AgBO₄Si (I4̄) by hybrid DFT (HSE06) → computed energy band gap 4.45 eV
silver orthovanadate (Ag₃VO₄) (Imm2) by SG4 → average DOS within approximately ±0.2 eV of the Fermi level 0.307 states/eV per atom
ordered In₀.₇₅Al₀.₂₅N (P4̄3m) by hybrid DFT (HSE06) → computed minimum direct energy gap 1.567 eV
Ag₃Te₂ (P4mm) by HSEsol+SOC → computed energy band gap 0.00 eV
NbS (I41md) by PET-MAD-S 1.6 (machine-learned potential) → atomic volume 15.7 Å^3/atom [measured: NbS (P-6m2): volume = 15.55 Å³/atom (diffraction)]
YZrCu2 (Fm-3m) by WC (remark: doubtful) → magnetization M 0.00 Bohr magnetons per atom
PdPt2Sb2 (R-3m), -2% uniaxial strain along [1-100] by DFT (r2SCAN) → min. optical phonon freq. at Γ (imag. as negative) 66.67 cm-1
GaK₂LuO₄ (P2/m) by hybrid DFT (HSE06) → computed energy band gap 4.25 eV
C49 TiSi2 (Cmcm), +2% biaxial strain in the (100) plane, other dimensions held by OFR2 → average DOS within approximately ±0.2 eV of the Fermi level 0.267 states/eV per atom, strain energy 10.01 meV/atom, direction-averaged in-plane stress σip (positive for tension) 5.765 GPa
K₂Mg₂O₇Si₂ (P3̄1m), under an applied pressure of 4.5 GPa by DFT (LDA) → min. optical phonon freq. at Γ (imag. as negative) 149.7 cm-1
ordered AlAs₀.₄Sb₀.₆ (I4̄m2), +2% (001) biaxial strain, out-of-plane dimension fixed by DFT (PBEsol) → strain energy 8.430 meV/atom, direction-averaged in-plane stress σip (positive for tension) 2.474 GPa
BaInBi (P3m1) by DFT (PBEsol) (remark: doubtful) → ε(0) 38.3
ILaO₄Sb₂ (P4/mmm) by SCAN → atomic volume 18.3 Å^3/atom
KLuO2 (R-3m) by DFT (PBEsol) → min. optical phonon freq. at Γ (imag. as negative) 103.6 cm-1, average ε∞ 3.738, static refractive index n(0) averaged over directions 1.933, birefringence n∥ − n⊥ relative to the optic axis -0.161
Au₅Pt (P4/mmm) by hybrid DFT (HSE06) (remark: without LO-TO splitting) → top zone-centre optical mode 158 cm-1
Ba2ZnMoO6 (Fm-3m) by DFT (PBEsol) → νH 0.306, longitudinal sound velocity vl (polycrystalline) 5.799 km/s, aggregate shear-wave velocity VS 3.067 km/s, θD from elastic constants 432.8 K